DFT results

Li6VBr8 in Fm-3m was studied in r2SCAN, where its calculated E$_{gap}$ equals 2.39 eV.
rhombohedral chromic bromide was studied in HSE06, where its calculated E$_{gap}$ equals 2.89 eV. As measured, CrBr3 (R-3) has an optical gap of 1.48 eV (1.6 K, photoluminescence).
The (111) face of antifluorite sodium monoxide (19.2 Å film) was studied in HSE06@PBE, where its calculated E$_{gap}$ equals 3.06 eV.
Within HSE06@PBE, In$_3$Se$_2$S in Cm is found to have a calculated E$_{gap}$ of 1.02 eV.
Within PBE, the (110) face of zirconium(IV) silicate (ZrSiO$_4$) in I4$_1$/amd (9.4 Å film) is found to have a calculated E$_{gap}$ of 4.19 eV. In experiments on bulk ZrSiO4 (body-centred tetragonal, I41/amd), the band gap is 6.5 eV (approximate experimental value).
Within HSE06@PBE, a freestanding sheet of 3R-MoSSe in R3m (3 layers) is found to have a calculated E$_{gap}$ of 0.85 eV. Experimentally, MoSSe (P3m1) has a band gap of 1.96 eV (film, 1 layer, 13 K, scanning tunnelling spectroscopy).
Al$_5$PAs$_3$Sb in Imm2 was studied in HSE06, where its calculated E$_{gap}$ equals 1.79 eV.
Within PBE0, the (11$\bar{2}$0) face of SnSi$_5$ in P3m1 (4.0 Å film, hydrogen-capped) is found to have a calculated E$_{gap}$ of 3.45 eV.
Within HSE06, a freestanding sheet of Sn$_4$S$_2$TeSe is found to have a calculated E$_{gap}$ of 1.04 eV.
Within PBEsol, the (100) face of WMoN in I$\bar{4}$m2 (8.5 Å film) is found to have a calculated E$_{gap}$ of 0.00 eV.
Within r²SCAN+D3(BJ), Na3SbS4 in I-43m is found to have a calculated E$_{gap}$ of 2.43 eV.
WMoO$_6$ in Pmc2$_1$ was studied in HSE06@PBE, where its calculated E$_{gap}$ equals 3.04 eV.